Calculated properties

r²SCAN gives Ho3GaC (space group Pm-3m) a volume per atom of 22 Å³ per atom.
r2SCAN+rVV10 gives K2NaBi (space group P63/mmc) a volume per atom of 39 Å³ per atom.
r²SCAN gives Zr3Nb2Ge3B (space group P-1) a volume per atom of 17 Å³ per atom.
r²SCAN predicts that KMgAsO3 (space group P213) has a volume per atom of 15 Å³ per atom.
r²SCAN predicts that Ba2CaWO6 (space group R-3) has a volume per atom of 15 Å³ per atom. In the lab, Ba2CaWO6 (I4/m) shows a volume of 14.76 Å³/atom (diffraction).
r2SCAN+rVV10 predicts that CaMgSi2P4 (space group C2) has a volume per atom of 21 Å³ per atom.
PBEsol predicts that ThAg2Hg (space group Fm-3m) has a volume per atom of 22 Å³ per atom.
r²SCAN predicts that Rh2Ge3Te3 (space group R-3) has a volume per atom of 23 Å³ per atom.